| Formula | Space group | System | Theory | Remark | Result | experiment |
|---|---|---|---|---|---|---|
| tetragonal IrV | - | - | MACE-MPA-0 (machine-learned potential) | - | isotropic shear modulus μ (Hill approximation) 116.8 GPa; Hill Young's modulus E_H 305.2 GPa; c11 475.6 GPa; c12 110.9 GPa; c13 193.1 GPa; c33 412.9 GPa | - |
| Mg3La3Pt2Pd | P-62m | +0.5% biaxial strain in the (0001) plane | DFT-PBEsol | - | D(E) averaged from about 0.2 eV below to about 0.2 eV above E_F 0.719 states/eV per atom; strain energy 0.296 meV per atom; mean in-plane stress σ_∥ (positive = tensile) 0.388 GPa | - |
| Ba4Ta2O9 | P63/m | at 8 GPa | DFT-r2SCAN | - | CBM effective mass 1.05 m0 | - |
| C4H5BrClN3 | P-1, No. 2 | - | DD-r2SCANH | - | calculated E_g^dir 5.014 eV | - |
| In4PSb3 | I-42m, No. 121 | - | AM05 | without LO-TO splitting | highest optical phonon frequency at Γ 290 cm^-1 | - |
| Ba4O2TeSe | Amm2, No. 38 | - | SG4 | - | CBM effective mass 0.40 m0 | - |
| α-quartz silicon dioxide | - | - | LAK | - | onset of the high-absorption region (α ≥ 10/μm) 8.406 eV; reflectance (589 nm) 4.486 %; n(589 nm) 1.537; imaginary part of the refractive index at 589 nm 0.000; n(193 nm) 1.661; imaginary part of the refractive index at 193 nm 0.000 | refractive index = 1.54 (quartz, at 633 nm) |
| C20H14S2 | P21/c, No. 14 | pressurized to 1 GPa | r2SCAN+D3(BJ) | - | directionally averaged hole effective mass (harmonic mean) 1.843 m0 | - |
| cesium copper tribromide (CsCuBr3) | I4/mmm, No. 139 | - | DFT-PBEsol | doubtful: the gap is so narrow that the bands may be crossed or inverted | calculated band-gap energy 0.14 eV | CsCuBr3 (orthorhombic, face-sharing octahedral dimers, C2221): band gap = 1.8 eV (powder, 300 K, diffuse reflectance UV-Vis) |
| Co6WTi | Fm-3m, No. 225 | - | PET-OMat-S (machine-learned potential) | - | atomic volume 11.5 Å³ per atom | - |
| PbFeTi | Cmcm, No. 63 | - | v2-sregTM | - | D(E) averaged from about 0.4 eV below to about 0.4 eV above E_F 1.000 states/eV per atom; highest spin magnetic moment among all atomic sites 1.668 μB | - |
| Pt2PSb2Cl | P21, No. 4 | using the Pd2PSb2Cl cell parameters | DFT-r2SCAN | - | average distance from each atom to its closest neighbor 2.512 Å; mean bond length between the Pt site and its 6 nearest neighbours 2.640 Å | - |
| Mn8Cr | I4/mmm, No. 139 | - | DFT-r2SCAN | doubtful: a missing or small moment may come from starting with too little spin, or none | formation energy 0.54 eV per atom | - |
| Au5Ir | C2/m, No. 12 | - | PET-OMat-S (machine-learned potential) | without LO-TO splitting | highest optical phonon frequency at Γ 152 cm^-1 | - |
| Ir3CrLa2P4 | P-4m2, No. 115 | - | DFT-r2SCAN | - | atomic volume 17.2 Å³ per atom | - |
| NiPdPt2Co2 | P4mm, No. 99 | +0.75% (001) biaxial strain | PBEsol+SOC | - | magnetic moment per atom 0.90 μ_B/atom | - |